Simulation summary

GaC (No. 164) by r2SCAN+rVV10 => formation energy per atom 0.57 eV/atom
Cr2RuS5 (No. 15) by r2SCAN+rVV10 => formation energy per atom -0.86 eV/atom
Au2O3Se3S (No. 1) by r2SCAN+rVV10 => formation energy per atom -0.55 eV/atom
Cr5B (No. 164) by r2SCAN => formation energy per atom 0.16 eV/atom
delafossite CuAlO2 (No. 166), non-spin-polarized by HSE06 => formation energy per atom -2.19 eV/atom
MgWMo2Se6 (No. 2) by r2SCAN+rVV10 => formation energy per atom -0.73 eV/atom
GeTaO4 (No. 42) by r2SCAN => formation energy per atom -2.46 eV/atom
MgWSe4 (No. 82) by r2SCAN+rVV10 => formation energy per atom -0.54 eV/atom
SbPS4 (No. 4) by r2SCAN+rVV10 => formation energy per atom -0.29 eV/atom
AgCoBr3 (No. 161) by r2SCAN+rVV10 => formation energy per atom -0.49 eV/atom
LiSbN2 (No. 122) by r2SCAN => formation energy per atom -0.05 eV/atom
MnAuSi2 (No. 12) by r2SCAN => formation energy per atom -0.14 eV/atom
BiFeSiO5 (No. 9) by r2SCANh => formation energy per atom -2.09 eV/atom
K3Ti3N5 (No. 36) by HSE06 => formation energy per atom -1.02 eV/atom
keatite (SiO2) by PBE0 => formation energy per atom -2.93 eV/atom [experiment: SiO2 (P3121): formation enthalpy -910.9 kJ/mol, or -3.147 eV/atom (298 K, Kubaschewski thermochemical tables)]
Ca4TiAs4 (No. 15) by r2SCAN => formation energy per atom -1.27 eV/atom
CrVBO5 (C2/c) by r2SCAN => formation energy per atom -2.48 eV/atom
SrP2Se6 (No. 1) by r2SCAN => formation energy per atom -0.63 eV/atom
Au6AlSi (No. 2) by r2SCAN => formation energy per atom -0.14 eV/atom
LiCo2Ga (No. 225), non-spin-polarized by r2SCAN => formation energy per atom 0.12 eV/atom
GaTiIrO5 (No. 9) by r2SCAN+U => formation energy per atom -2.08 eV/atom
RhZrTe4 (Pmn21) by r2SCAN+rVV10 => formation energy per atom -0.69 eV/atom
ZrNb2O5 (No. 148) by r2SCAN+rVV10 => formation energy per atom -3.02 eV/atom
Pd2InF7 (No. 20) by r2SCAN => formation energy per atom -1.93 eV/atom
α-SnSe by vdW-DF3-opt2 => formation energy per atom -0.47 eV/atom [experiment: formation enthalpy -0.488 eV/atom (298 K)]
Ba2NiRuTe6 (No. 2) by r2SCAN => formation energy per atom -0.83 eV/atom
Rh4O3 (No. 141) by r2SCAN => formation energy per atom -0.39 eV/atom
Al2NbVTe6 (C2/m) by r2SCAN+rVV10 => formation energy per atom -0.46 eV/atom
NaSbF6 (No. 225) by r2SCAN => formation energy per atom -2.72 eV/atom [experiment: formation enthalpy -2060 kJ/mol (298 K)]
(H3O)Fe2O(AsF5)(AsF6)3F2 (C2/m) by HSE06+D3 => formation energy per atom -2.11 eV/atom
Al2ZrN3 (No. 36) by r2SCAN => formation energy per atom -1.46 eV/atom
NiBBi (No. 2) by r2SCAN+rVV10 => formation energy per atom -0.11 eV/atom